Compound, Symmetry, Case, Functional, Remark, Result, experimental value
zinc(II) selenide (ZnSe), P6_422, -, GGA-PBEsol, -, theoretical density 5.936 g/cm3; average nearest-neighbor distance ⟨d_NN⟩ 2.477 Å; a-axis lattice constant 3.947 Å; c-axis lattice parameter 8.978 Å; mean bond length between the Zn site and its 2 nearest neighbours 2.477 Å, "ZnSe (cubic, F-43m): density 5.264 g/cm³ (single crystal, 300 K)"
titanium tantalum niobium nitride (TiTaNbN3), P3m1, external pressure of 5 GPa, PET-OMAD-S (machine-learned potential), -, atomic volume 10 A^3/atom, -
Sn4SSe2Te, Pmm2, -1% (001) biaxial strain, LDA, -, calculated E_g 0.0 eV, -
Ge3Sb2Se3Te3, C2/m, -, GGA-PBE, -, atomic volume 28 A^3/atom, -
Pd2AgLi, Fm-3m, on the lattice of Pd2AgCu, GGA-PBEsol, -, average nearest-neighbor distance ⟨d_NN⟩ 2.654 Å; mean bond length between the Li site and its 8 nearest neighbours 2.654 Å, -
ordered Cd0.5Zn0.5O, R-3m, -, WC, -, calculated E_g 0.0 eV, -
NaCl-type silver monofluoride, -, -1% (110) biaxial strain, GGA-PBE, -, average v_F 2.136 10⁵ m/s, -
GaInAsBi, P3m1, -, MACE-MPA-0 (machine-learned potential), -, elastic constant C44 14.42 GPa; Poisson's ratio (Hill) 0.333; polycrystalline P-wave velocity 3.207 km s⁻¹; S-wave velocity of the polycrystalline material 1.605 km s⁻¹; elastic Debye temperature θ_D 169.8 K, -
platinum nickel silicide (PtNi3Si4), Pm, +1.5% (001) biaxial strain, revTPSS, -, mean density of states in a window of roughly ±0.2 eV centred on E_F 0.264 states/eV per atom, -
TaN, P63mc, -, r²SCAN, without LO-TO splitting, highest phonon wavenumber at q = 0 (without LO–TO splitting) 656 cm⁻¹, -
mercury manganese sulfide (HgMnS2), Cm, -, r2SCAN0, -, magnetization M 0.0 μB/atom, -
potassium lithium chromium oxide (K3LiCr2O8), P-3m1, -, HSE, -, calculated E_g 4.2 eV, -
Er-Co-Ga compound Er2CoGa8, P4/mmm, -, GGA-PBE, -, atomic volume 18 A^3/atom, -
In6PAs4Sb, Pm, +1% biaxial strain in the (001) plane, r²SCAN, -, distance from arsenic to the furthest atom in its first coordination sphere 2.711 Å; (001) out-of-plane strain -0.574 %, -
ordered Ge1.5Si1.5N4, R3, -2.4% (0001) biaxial strain, MACE-MPA-0+D3(BJ) (machine-learned potential), -, strain energy per atom 19.04 meV/atom; mean in-plane stress σ_∥ (positive = tensile) -12.34 GPa, -
ordered CdSe0.5Te0.5, R3m, -, PBE+D3(BJ), -, S-wave velocity of the polycrystalline material 1.423 km s⁻¹; elastic Debye temperature θ_D 152.1 K, -
PtFeCo3Ni3, P4mm, "-1.5% biaxial strain in the (001) plane, other dimensions held", GGA-PBE, doubtful, strain energy per atom 8.099 meV/atom, -
lithium gold sulfide (LiAuS2), Pnnm, -, MACE-MPA-0 (machine-learned potential), -, heat of formation -0.5 eV per atom, -
barium zirconium lead oxide (Ba2ZrPbO6), Fm-3m, -, MACE-MPA-0+D3(BJ) (machine-learned potential), without LO-TO splitting, highest phonon wavenumber at q = 0 (without LO–TO splitting) 730 cm⁻¹, -
Si3Ge5, Pm, -, GGA-PBE, -, calculated lowest direct band-gap energy E_dir 0.324 eV, -
indium gallium aluminum phosphide (InGaAlP3), Cm, "+1% [010] uniaxial strain, lateral dimensions fixed", PBE+D3(BJ), doubtful, CBM effective mass 0.37 m_e, -
orthorhombic mercury oxide, -, -, MACE-MPA-0+D3(BJ) (machine-learned potential), -, heat of formation -0.5 eV per atom, formation enthalpy -90.8 kJ/mol (298 K)
Mn2AuZn, P4/mmm, +1% uniaxial strain along [110], GGA-PBEsol, -, atomic volume 14 A^3/atom, -
Ga3AlN4, P-43m, -1% uniaxial strain along [111], GGA-PBE, -, "frequency of the lowest Γ-point optical mode (negative values denote imaginary frequencies) 186.2 cm⁻¹; orientationally averaged electronic relative permittivity ε_r,∞ 5.572; long-wavelength index of refraction (isotropic average) 2.361; birefringence Δn (n_e − n_o) -0.016", -
niobium monoarsenide (NbAs), I4_1md, -2.4% (001) biaxial strain, HSE, -, calculated E_g 0.0 eV, "unstrained NbAs (I41md): band gap 0 eV (a metal, no gap)"
Br2Cl3F3, Cm, "+2.25% biaxial strain in the (001) plane, other dimensions held", HSE06@PBE, -, calculated E_g 3.1 eV, -
ordered GeSe0.75S0.25, Pm, -, rev-vdW-DF2, -, atomic volume 23 A^3/atom, -
indium aluminum oxide (InAlO3), R3m, -2.25% (10-10) biaxial strain, LDA, -, calculated lowest direct band-gap energy E_dir 2.318 eV, -
magnesium telluride (MgTe), P6_422, -, GGA-PBEsol, -, theoretical density 4.288 g/cm3; average nearest-neighbor distance ⟨d_NN⟩ 2.812 Å; a-axis lattice constant 4.413 Å; c-axis lattice parameter 10.46 Å; minimum Mg–neighbor distance d_min 2.812 Å, "MgTe (wurtzite, P63mc): density 3.86 g/cm³ (calculated (X-ray) density)"
scandium gallium aluminum oxide (Sc2GaAlO6), P-6m2, -, GGA-PBEsol, -, CBM effective mass 0.54 m_e, -
MgHgSeTe, Pmm2, -, LDA, -, atomic volume 30 A^3/atom, -
Sn2GeSiO8, Cmm2, -, MACE-MPA-0 (machine-learned potential), -, Hill shear modulus 115.8 GPa; VRH Young's modulus 291.1 GPa; Poisson's ratio (Hill) 0.257; polycrystalline P-wave velocity 7.634 km s⁻¹; S-wave velocity of the polycrystalline material 4.367 km s⁻¹; elastic Debye temperature θ_D 657.1 K, -